| Crystal | Symmetry | Case | Theory | Calculated electronic band gap [eV] | observed |
|---|---|---|---|---|---|
| Mn2NZn2 | #65 | - | DFT (PBE) | 0.00 | - |
| demicheleite-(Br) (bismuth sulfide bromide) | - | uniaxial strain ∥ [001]: -1.2% | PBE+D3(BJ) | 1.85 | unstrained BiSBr (Pnma): optical gap 1.96 eV (optical absorption) |
| bismuth tribromide | #176 | - | r2SCAN meta-GGA | 3.04 | - |
| O1-NiO2 | P-3m1 | +1% biaxial strain in the (0001) plane | PBE0 | 2.84 | - |
| CuGdSn | #186 | uniaxial strain ∥ [1-100]: +1% | DFT (PBE) | 0.00 | - |
| Cu2GaO8Sc3 | #166 | under biaxial strain of +3% in the (11-20) plane, other dimensions fixed | r2SCAN meta-GGA | 0.33 | - |
| Mn3Pt | #194 | - | revPBE | 0.00 | Mn3Pt (cubic L1_2, Pm-3m): band gap 0 eV (metallic, no gap) |
| C3NTi4 | #221 | under biaxial strain of +1.6% in the (001) plane | r2SCAN meta-GGA | 0.00 | - |